Calculated properties

Formula	Space group	System	Theory	Remark	Result	expt.
Fe2Ir	I4/mmm	-	r²SCAN	-	shear modulus 103 GPa; Young's modulus 268 GPa	-
spinel MnRh2O4	-	-	HSE06	-	theoretical least direct gap 2.76 eV; theoretical band gap with spin-orbit coupling 2.74 eV; density 6.79 g/cm³; energy above competing phases -62 meV/atom	-
Na1 Sb1 Te2	R-3m	-	diffusion Monte Carlo on cohesion (with LDA's fixed nodes, against r²SCAN)	-	correction by diffusion Monte Carlo to the cohesive energy 0.00 eV per atom	-
Al2 O5 V1(10-1) surface	C2/c	-	r²SCAN	may be polar	surface energy 1.3 J/m²	-
Al1 Ga2 P1 Se3	Cm	-	r²SCAN+rVV10	-	energy of formation -0.7 eV per atom	-
Ruddlesden-Popper Sr2TiO4	I4/mmm	-	r²SCAN	-	theoretical least direct gap 2.60 eV	-
Al1 Sb1 Te1 Zn1	Pmm2	-	AFQMC on cohesion (with the RPA's size correction)	-	cohesive energy by AFQMC 2.93 eV per atom; share of the cohesive energy that comes from correlation 47.8 %	-
Al1 Cd1 Cu1 Te3	Cm	-	r²SCAN+rVV10	-	volume 29 Å³ per atom	-
half-Heusler ScAuSn	F-43m	-	HSE06	-	theoretical least direct gap 1.68 eV	-
Al2 Si1 Ti1(111) surface	I4/mmm	-	r²SCAN	-	surface energy 1.4 J/m²	-
H7 Sr4	Pm	-	r²SCAN	-	energy of formation -0.6 eV per atom	-
Li1 O2 Ta1	P6_3/mmc	element: Li	r²SCAN, harmonic	-	root-mean-square displacement of Li along one axis at 298 K by r2SCAN 0.112 Å	-
scheelite-type CaMoO4	I4_1/a	-	HSE06	-	theoretical least direct gap 4.88 eV; theoretical band gap with spin-orbit coupling 4.88 eV	band gap 3.87 eV (powder, optical band gap)
tetragonal antiperovskite Cr3AsN	-	-	r²SCAN	-	density 6.83 g/cm³; energy above competing phases 137 meV/atom; cohesive energy 3.99 eV/atom; states at Fermi level 0.53 per eV per atom	-
Fe1 O4 Sr2(001) surface	I4/mmm	-	r²SCAN	-	work function 2.5 eV	-
B3 Ba5 Br1 O9	C222_1	gap: HSE06, wavelength: 589, thickness: 500	r²SCAN	-	theoretical Kane energy of the transition across the least direct gap 0.02 eV	-
Mo1 P4	C2/c	-	r²SCAN	-	shear modulus 105 GPa; Young's modulus 254 GPa	-
tetragonal InTe	I4/mcm	-	r²SCAN	-	bulk modulus 23 GPa	bulk modulus 28.7 GPa (high-pressure diffraction)
In1 K1 Se2	I4/mcm	-	r²SCAN+rVV10	-	net moment 0.0 μB per atom	-
Sc4 Se1 Te5	C2/m	-	r²SCAN	-	density 5.12 g/cm³; energy above competing phases 92 meV/atom; cohesive energy 4.44 eV/atom; states at Fermi level 0.16 per eV per atom	-
PbVO3	P4mm	-	G0W0@HSE06	-	least direct gap within one spin by G0W0 from HSE06 3.70 eV; splitting of the conduction edge between the spins by G0W0 from HSE06 0.00 eV; band gap by G0W0 from HSE06 3.42 eV; splitting of the valence edge between the spins by G0W0 from HSE06 0.00 eV	-
vacancy-ordered double perovskite Cs2TeBr6	-	-	r²SCAN+rVV10	-	energy of formation -1.3 eV per atom	-
As1 F6 K1(01-12) surface	R-3	-	r²SCAN	-	surface energy 0.2 J/m²	-
Cs2 Hf1 O3	Cmcm	-	HSE06	-	theoretical band gap 5.4 eV	-
Zn5SeS4	I-4m2	-	G0W0 with the Wannier-Mott model (from r²SCAN)	with the binding by the Wannier-Mott model	theoretical optical gap by G0W0 and the Bethe-Salpeter equation 3.22 eV; energy of the lowest direct exciton by G0W0 and the Bethe-Salpeter equation 3.22 eV	-
In1 S3 Sc1	Cmc2_1	-	r²SCANh	-	volume 24 Å³ per atom	-
Ba2IrO5	Pnma	temperature: 300	r²SCAN+rVV10	without scattering by spins	lattice thermal conductivity in its best direction at 300 K by the Boltzmann equation in r2SCAN 2.95 W/(m K); mean lattice thermal conductivity with one isotope of each element at 300 K by the Boltzmann equation in r2SCAN 2.03 W/(m K); lattice thermal conductivity along a at 300 K by the Boltzmann equation in r2SCAN 1.64 W/(m K); lattice thermal conductivity along b at 300 K by the Boltzmann equation in r2SCAN 2.95 W/(m K); lattice thermal conductivity along c at 300 K by the Boltzmann equation in r2SCAN 1.46 W/(m K)	-
Ca2 Cl7 Rb3	I4/mmm	-	diffusion Monte Carlo on cohesion (with LDA's fixed nodes)	-	cohesive energy by diffusion Monte Carlo 3.84 eV per atom	-
B1 Ta4 Zn1	P4/mcc	-	r²SCAN	-	volume 15 Å³ per atom	-
Mn1 O8 P2 Sn1	C2/m	double counting: following, bands: pbesol, kelvin: 600	PBEsol+DMFT at 600 K, paramagnetic	-	gap of the paramagnet by DMFT 3.46 eV; paramagnet's largest lasting local moment along one axis by DMFT 4.87 μB; largest instantaneous local moment along one axis by DMFT 4.88 μB	-
Ga1 Ni1 Ta4(111) surface	P4/mcc	treated as non-magnetic	r²SCAN	-	work function 4.1 eV	-
Ni2 Ta1 Te3	P2_1/m	-	r²SCAN+rVV10	-	density 8.28 g/cm³; energy above competing phases 2 meV/atom; cohesive energy 4.66 eV/atom; states at Fermi level 0.38 per eV per atom	-